- In$_2$SeS in P$\bar{6}$m2, No. 187, (0001) biaxial strain, ε = +1%: GW (G0W0@PBE) calculated minimum vertical band gap 0.987 eV
- Co7In in Fm-3m: DFT (PBEsol) formation energy from the elements 0.20 eV/atom
- Ti$_3$Fe$_2$Pd in P4/mmm, No. 123: r2SCAN meta-GGA formation energy from the elements -0.32 eV/atom
- MgCoZn$_4$O$_6$ in P3, No. 143: HSE06 hybrid DFT max. atomic spin moment m$_s$ 2.657 μ_B
- WMoO6, sheet, +1.6% biaxial strain in its plane: TASK harmonic average of the effective mass of holes over crystal directions 1.204 mₑ
- La$_9$Co$_2$NiBi$_3$ in P$\bar{3}$m1, No. 164: r2SCAN meta-GGA cell volume per atom 30.6 A^3/atom
- Nb8Fe in I4/mmm: DFT (PBEsol) (remark: without LO-TO splitting) highest-frequency Γ mode without LO–TO splitting 236 cm^-1
- orthorhombic MgSiN2 in Pna21, +1.6% uniaxial strain along [001], other dimensions held: HSE06 hybrid DFT m$_e$* 0.36 mₑ
- W$_2$S$_3$Se in R3m, No. 160, 5% unlike-species pairs, R3m ordering: r2SCAN+D3(BJ) energy relative to the R3m ordering with 20% unlike pairs 0.087 meV per atom
- Mg$_4$CdHgCu$_2$Se$_8$ in Pm, No. 6: r2SCAN meta-GGA mass density 4.788 g/cm3, avg. NN distance r$_{NN}$ 2.518 Å, a 7.177 Å, cell length b 4.157 Å, unit-cell parameter c 13.81 Å, cell angle beta (conventional cell) 100.1 deg
- y-yttrium disilicate: DFT (PBEsol) m$_e$* 0.47 mₑ
- Ba4Al in I4/m, on the lattice of Ba4Ga: r2SCAN meta-GGA elastic constant C$_{33}$ 30.56 GPa, elastic constant C$_{44}$ 8.61 GPa, Poisson's ratio (Hill) 0.261, polycrystalline P-wave velocity 2.348 km s⁻¹, polycrystalline transverse sound velocity 1.336 km s⁻¹, Debye temperature Θ$_D$ from the average sound velocity 119.1 K
- ErIrSi$_3$ in I4mm, No. 107: r2SCAN meta-GGA cell volume per atom 17.0 A^3/atom
- AuIn2 in Pnma, -0.8% biaxial strain in the (100) plane: r2SCAN meta-GGA cell volume per atom 22.4 A^3/atom [observed: unstrained AuIn2 (Fm-3m): volume 22.91 Å³/atom (diffraction)]
- CoAl3 in P63/mmc, +0.75% uniaxial strain along [0001]: HSE06 hybrid DFT calculated VBM–CBM gap 0.00 eV
- cubic sodium tantalate in Pm$\bar{3}$m, No. 221: HSE06 hybrid DFT compression modulus 219 GPa